Simulation summary

Compound	Symmetry	Case	Functional	Remark	Result	experimental value
Pb4HgS3Se2	I4mm	-	optB86b-vdW	-	V/N 26.4 Å^3/atom	-
Ti2TaB6	P6/mmm	-	PBEsol	-	c33 479.6 GPa; c44 272.0 GPa; Voigt-Reuss-Hill Poisson ratio ν_VRH 0.155; longitudinal sound speed in the polycrystalline material 9.234 km/s; vt (polycrystal) 5.901 km/s; elastic-constant Debye temperature TD 942.5 K	-
tetrafluorogermane (GeF4)	I-43m	under 3 GPa	r2SCAN+D3(BJ)	without LO-TO splitting	ω_max(Γ) 761 1/cm	-
CuRh2	P-3m1	-	SCAN	-	average DOS within approximately ±0.2 eV of the Fermi level 1.086 states/eV per atom; ⟨vF⟩ 4.083 10⁵ m/s	-
Mg2Zn3HgO6	C2	-	r2SCAN+D3(BJ)-ATM	-	V/N 10.4 Å^3/atom	-
In3Al3PSb5	P3m1	-	MACE-MPA-0 (machine-learned potential)	without LO-TO splitting	ω_max(Γ) 380 1/cm	-
W2TiMoTe8	P-6m2	-1.5% [11-20] uniaxial strain	rVV10	-	average DOS within approximately ±0.4 eV of the Fermi level 0.340 states/eV per atom; strain-induced change in total energy 1.553 meV/atom; σ_uniaxial (tensile > 0) -1.270 GPa	-
NaH2N	P-421m	-1.5% biaxial strain in the (001) plane, other dimensions held	r2SCAN+D3(BJ)	-	computed smallest valence-to-conduction band gap at the same k-point 3.355 eV	-
Ag2MgGeSeTe3	Cm	-	PET-MAD-S 1.6 (machine-learned potential)	-	V/N 30.3 Å^3/atom	-
MgCdZnS3	R3m	+2% uniaxial strain along [11-20], other dimensions held	optB88-vdW	-	computed smallest valence-to-conduction band gap at the same k-point 1.583 eV	-
HfPdCuSi2	I-4m2	-	r2SCAN+rVV10	-	V/N 14.7 Å^3/atom	-
rubidium niobate (RbNbO3)	P4mm	-	PBEsol	-	wavenumber of the lowest-lying optical phonon at the Brillouin zone centre (negative if imaginary) 109.7 1/cm; average electronic part of the relative permittivity 4.255; directionally averaged long-wavelength refractive index 2.063; Δn (ne − no) -0.350	-
LiSrSb	P4/nmm	on the lattice of LiBaSb	HSE06	-	computed energy band gap 1.46 eV	-
purple plague (gold dialuminide)	Fm-3m	+2.4% biaxial strain parallel to (001)	LDA	-	V/N 18.0 Å^3/atom	unstrained AuAl2 (Fm-3m): volume = 18.00 Å³/atom (diffraction)
Co2Ni3Ag	P4/mmm	-	PBEsol	-	B0 200 GPa	-
MgCa2F6	P-31m	-	PBEsol	doubtful: two programs disagree under PBEsol	Δn (ne − no) -0.045	-